Computed values

MS0 gives IrRu3 (space group P63/mmc) a volume per atom of 13 A^3/atom. HSE06 gives Mg4ZnO5 (space group I4/m, no. 87) a volume per atom of 9 A^3/atom. r2SCAN predicts that Cu2Si (space group P4/nmm, no. 129) has a volume per atom of 13 A^3/atom. PET-MAD-S 1.6 (machine-learned potential) gives CaZn2Ge2 (space group Fmmm, no. 69) a volume per atom of 19 A^3/atom. Measurements on CaZn2Ge2 (I4/mmm) find a volume of 19.23 Å³/atom (diffraction). optPBE-vdW gives Ba2Br5 (space group Ibam, no. 72) (ε_biax = -1.5% in the (001) plane) a volume per atom of 33 A^3/atom. LDA gives Ge2BiSbTe5 (space group R3m) a volume per atom of 30 A^3/atom. r2SCAN predicts that InGaBi2 (space group I-42d) has a volume per atom of 35 A^3/atom. rev-vdW-DF2 gives CdInGaSnAs4 (space group I-4) a volume per atom of 28 A^3/atom. LDA predicts that CaLaPd2As2 (space group P-3m1, no. 164) has a volume per atom of 21 A^3/atom. HISS+SOC predicts that BaIn2O4 (space group P21/m, no. 11) has a volume per atom of 15 A^3/atom. In experiments on BaIn2O4 (P21/c), the volume is 14.68 Å³/atom (diffraction). vdW-DF2 predicts that SrRuRhAs2 (space group I-4m2, no. 119) has a volume per atom of 22 A^3/atom. PBEsol predicts that fergusonite LaNbO4 (space group C2/c, no. 15) (uniaxially strained by +1.6% along [001]) has a volume per atom of 14 A^3/atom. In the lab, unstrained LaNbO4 (C2/c) shows a volume of 13.85 Å³/atom (diffraction).